Q: What does rev-vdW-DF2 give for NaBa<sub>2</sub>Sr<sub>2</sub>B<sub>3</sub>N<sub>6</sub> (No. 69) (keeping the NaSr<sub>2</sub>Pb<sub>2</sub>B<sub>3</sub>N<sub>6</sub> lattice)?
A: The hole effective mass (harmonic mean over directions) is 0.666 m0.

Q: What does r2SCAN give for Y<sub>8</sub>Te<sub>3</sub> (No. 12) ((100) in-plane biaxial strain of -1%)?
A: The unit cell dimension a is 31.47 Å, the lattice parameter b is 4.055 Å, the c lattice constant is 24.22 Å, the theoretical density is 5.567 g/cm³, the nearest-neighbor distance averaged over all atoms is 3.143 Å and the shortest center-to-vertex distance in the Y coordination polyhedron is 3.089 Å.
Experimentally, Y8Te3 (C2/m) has a = 31.153, b = 4.07, c = 24.375 Å (296 K, Guinier X-ray powder diffraction, on the paper's own axes).

Q: What does MS2 give for MgInF5 (Immm)?
A: The atomic volume is 14 Å^3/atom.

Task: estimate the M06-SX result for CrTe<sub>5</sub> (No. 63) (remark: doubtful: the k-mesh, or the interpolation on it, may be too coarse).
Answer: total magnetic moment per atom 0.4 μB/atom

Q: What does PBEsol+D3(BJ) give for C<sub>6</sub>H<sub>9</sub>BrN<sub>2</sub>Se<sub>2</sub> (No. 15) (keeping the C<sub>6</sub>H<sub>9</sub>BrN<sub>2</sub>S<sub>2</sub> lattice)?
A: The calculated electronic band gap is 2.3 eV.

Q: What does PET-OMat-S (machine-learned potential) give for Hf<sub>3</sub>Zr<sub>3</sub>PtNi (No. 146)?
A: The heat of formation is -0.3 eV per atom.

Q: What does HSE06 give for MgHfPtZn (No. 131) ((001) in-plane biaxial strain of +3.6%) (remark: doubtful)?
A: The E<sub>strain</sub> is 29.71 meV/atom.

Q: What does PBEsol give for Mn<sub>5</sub>Al<sub>2</sub> (No. 166) (remark: doubtful)?
A: The theoretical density is 6.871 g/cm³, the nearest-neighbor distance averaged over all atoms is 2.394 Å, the unit cell dimension a is 3.991 Å, the c lattice constant is 17.27 Å and the average Mn-site bond length (first coordination sphere) is 2.565 Å.

Task: estimate the r²SCAN+SOC result for L12 Pt3Ge (Pm-3m).
Answer: D(E) averaged from about 0.2 eV below to about 0.2 eV above E<sub>F</sub> 0.383 states/eV per atom

Task: estimate the MS2 result for iron monostannide (No. 191).
Answer: D(E) averaged from about 0.2 eV below to about 0.2 eV above E<sub>F</sub> 0.617 states/eV per atom, spin polarization near the Fermi level -4.50 % and maximum local spin moment 2.008 μ_B
Experiment gives it an ordered moment of 1.55 μB (for Fe, 4.2 K).

Q: What does r2SCAN give for FePd4Ni4 (I4/mmm) (+3% biaxial strain in the (110) plane)?
A: The ε<sub>zz</sub> (z normal to the (110) plane) is -3.859 %.

Task: estimate the PBEsol result for V<sub>3</sub>PtB<sub>4</sub> (No. 47).
Answer: heat of formation -0.7 eV per atom

Q: What does r2SCAN give for La2FeTe (R-3m)?
A: The heat of formation is -0.6 eV per atom.

Q: What does PET-OMAD-S (machine-learned potential) give for NbMo<sub>15</sub> (No. 221) (remark: without LO-TO splitting)?
A: The highest-frequency Γ mode without LO–TO splitting is 260 cm^-1.

Q: What does r2SCAN give for Ag<sub>3</sub>Ge (No. 59)?
A: The heat of formation is 0.1 eV per atom.

Task: estimate the rVV10 result for SnWSe<sub>4</sub> (No. 10).
Answer: compression modulus 38 GPa

Q: What does LDA give for TaTiMoPd (No. 99) (remark: doubtful: it includes the strain energy of another functional's geometry)?
A: The heat of formation is -0.3 eV per atom.

Q: What does r²SCAN+D3(BJ) give for LuSi2 (I41/amd)?
A: The D(E) averaged from about 0.2 eV below to about 0.2 eV above E<sub>F</sub> is 0.322 states/eV per atom.

Task: estimate the HSE06 result for hexagonal zirconium monoxide ((0001) in-plane biaxial strain of +0.5%).
Answer: calculated electronic band gap 0.0 eV

Task: estimate the PBEsol+DMFT result for HfTiV<sub>2</sub>Si<sub>4</sub> (No. 47).
Answer: maximum PM-phase persistent d-shell moment 0.351 μ_B, maximum instantaneous local moment of a d shell 1.866 μ_B and quasiparticle mass enhancement 1.257

Task: estimate the CHGNet 0.3.0 (machine-learned potential) result for LaPdSi<sub>2</sub> (No. 63) ((001) in-plane biaxial strain of +1.5%).
Answer: atomic volume 20 Å^3/atom

Q: What does r2SCAN give for InGa<sub>6</sub>P<sub>7</sub> (No. 119)?
A: The hole effective mass (harmonic mean over directions) is 0.247 m0.

Task: estimate the MACE-MPA-0+D3(BJ) (machine-learned potential) result for bismuth selenochloride (No. 11).
Answer: heat of formation -0.8 eV per atom

Task: estimate the DSH result for 3R β-CuCNS ([11-20] axis strained uniaxially by -1.6%).
Answer: calculated minimum vertical band gap 4.821 eV
Experiment gives CuCNS (rhombohedral beta-CuCNS, R3m) a smallest direct gap of 3.84 eV (film, UV-vis absorption).